When MgCdS2 [I-42d] is calculated with EV93, the calculated band gap Eg is 2.95 eV.
We ran DSH on InCuSr2O3S [P4/nmm, #129] ((001) biaxial strain, ε = -0.8%) and found that its calculated band gap Eg is 3.05 eV. Experiment gives unstrained InCuSr2O3S (P4/nmm) a band gap of 2.29 eV (powder, diffuse reflectance).
When TiHf2Li [P4/mmm, #123] is calculated with HISS, the calculated band gap Eg is 0.00 eV.
We ran GW (G0W0 from r²SCAN) on ordered Mg0.4Cd0.2Zn0.4Se [R3m, #160] ((0001) biaxial strain, ε = +1%) and found that its calculated band gap Eg is 2.43 eV.
We ran r²SCAN+D3(BJ) on AuSr2As [Fm-3m, #225] and found that its calculated band gap Eg is 0.73 eV.
When Al3GaN3P [Amm2, #38] (at p = 10 GPa) is calculated with HSE06, the calculated band gap Eg is 0.34 eV.
When gallium niobate (GaNbO4) [P2/c, #13] is calculated with AM05, the calculated band gap Eg is 2.93 eV.
When Cu2Sn3Al [Fmm2, #42] (-3.6% [010] uniaxial strain) is calculated with LDA, the calculated band gap Eg is 0.00 eV.